First-principles data

Fe₅Si₂B (#140) | r2SCAN | maximum atomic magnetic moment μ_max 2.34 Bohr magnetons | magnetisation μ0M 0.00 T | magnitude of the spin polarization at the Fermi level 0.00 % | energy of the lowest non-ferromagnetic order relative to the ferromagnetic state -5 meV per magnetic atom
HfMn₆Sn₆ (#191) | r2SCAN | maximum atomic magnetic moment μ_max 3.59 Bohr magnetons | magnetisation μ0M 0.00 T | magnitude of the spin polarization at the Fermi level 0.00 % | energy of the lowest non-ferromagnetic order relative to the ferromagnetic state -30 meV per magnetic atom; vs lab value: ordered moment = 2.18 μB (powder, for Mn, 2 K, neutron diffraction)
manganese carbodiimide (#166) | r2SCAN | maximum atomic magnetic moment μ_max 4.19 Bohr magnetons | magnetisation μ0M 0.00 T | energy of the lowest non-ferromagnetic order relative to the ferromagnetic state -65 meV per magnetic atom
Pr₂Dy₃Si₄ (#14) | r2SCAN (remark: 4f moments left out; the magnetic order is undecided) | maximum atomic magnetic moment μ_max 0.10 Bohr magnetons | magnetisation μ0M 0.05 T | magnitude of the spin polarization at the Fermi level 22 % | energy of the lowest non-ferromagnetic order relative to the ferromagnetic state 3 meV per magnetic atom
RbMn₂Te₄ (#10) | r2SCAN (remark: the magnetic order is undecided) | maximum atomic magnetic moment μ_max 3.97 Bohr magnetons | magnetisation μ0M 0.34 T | magnitude of the spin polarization at the Fermi level 90 % | energy of the lowest non-ferromagnetic order relative to the ferromagnetic state 2 meV per magnetic atom
Mn(BF₄)F (#15) | r²SCAN+U | maximum atomic magnetic moment μ_max 4.12 Bohr magnetons | magnetisation μ0M 0.00 T | energy of the lowest non-ferromagnetic order relative to the ferromagnetic state -10 meV per magnetic atom
FeNi7 (Fm-3m) | r2SCAN | maximum atomic magnetic moment μ_max 3.13 Bohr magnetons | magnetisation μ0M 1.09 T | magnitude of the spin polarization at the Fermi level 67 % | energy of the lowest non-ferromagnetic order relative to the ferromagnetic state 61 meV per magnetic atom
Cu₃MgFe₂O₈ (#12) | r²SCAN+U | maximum atomic magnetic moment μ_max 3.70 Bohr magnetons | magnetisation μ0M 0.41 T | magnitude of the spin polarization at the Fermi level 100 % | energy of the lowest non-ferromagnetic order relative to the ferromagnetic state -158 meV per magnetic atom
MnFeGe (#164) | r2SCAN | maximum atomic magnetic moment μ_max 3.74 Bohr magnetons | magnetisation μ0M 0.50 T | magnitude of the spin polarization at the Fermi level 23 % | energy of the lowest non-ferromagnetic order relative to the ferromagnetic state -26 meV per magnetic atom
MnPd₂Cu₅ (#55) | OFR2 | maximum atomic magnetic moment μ_max 3.80 Bohr magnetons | magnetisation μ0M 0.00 T | magnitude of the spin polarization at the Fermi level 0.00 % | energy of the lowest non-ferromagnetic order relative to the ferromagnetic state -46 meV per magnetic atom
Mn₅O₈ (#12) | r2SCAN | maximum atomic magnetic moment μ_max 3.96 Bohr magnetons | magnetisation μ0M 0.00 T | energy of the lowest non-ferromagnetic order relative to the ferromagnetic state -42 meV per magnetic atom; vs lab value: ordered moment = 3.8 μB (for Mn, 9 K, neutron powder diffraction)
molybdenum oxytribromide (#14) | r²SCAN+U+rVV10 (remark: the magnetic order is undecided) | maximum atomic magnetic moment μ_max 0.44 Bohr magnetons | magnetisation μ0M 0.00 T | energy of the lowest non-ferromagnetic order relative to the ferromagnetic state 0.0 meV per magnetic atom